## C11b NbSi2(1 0 0), 6.6 Å film
DFT (PBE) results
work function Φ: 4.34 eV
expt.: NbSi2 (P6222): work function = 4.18 eV (298 K)

## GaCo3Fe2(1 1 0) (P4/mmm), 4.0 Å film
DFT (PBEsol) results
work function Φ: 4.87 eV

## FeNi(11-20) (P-6m2), 8.6 Å film
DFT (PBE) results
work function Φ: 3.80 eV

## MoTe2, 2D sheet
DFT (PBEsol) results
work function Φ: 4.53 eV

## hcp Y (P63/mmc), (11-20) surface, 5.4 Å film
DFT (PBE) results
work function Φ: 2.87 eV
expt.: Y (P63/mmc): work function = 3.1 eV (photoelectric measurement)

## α-SrSi2(0 0 1), 4.9 Å film
DFT (PBEsol) results
work function Φ: 3.29 eV

## PtTiSi(0 1 0) (Pnma), 3.8 Å film
r2SCAN+SOC results
work function Φ: 4.53 eV

## WN(10-10) (P63mc), 10.0 Å film
DFT (PBE) results
work function Φ: 4.82 eV
expt.: WN (phase not stated): work function = 5 eV (capacitor top electrode material)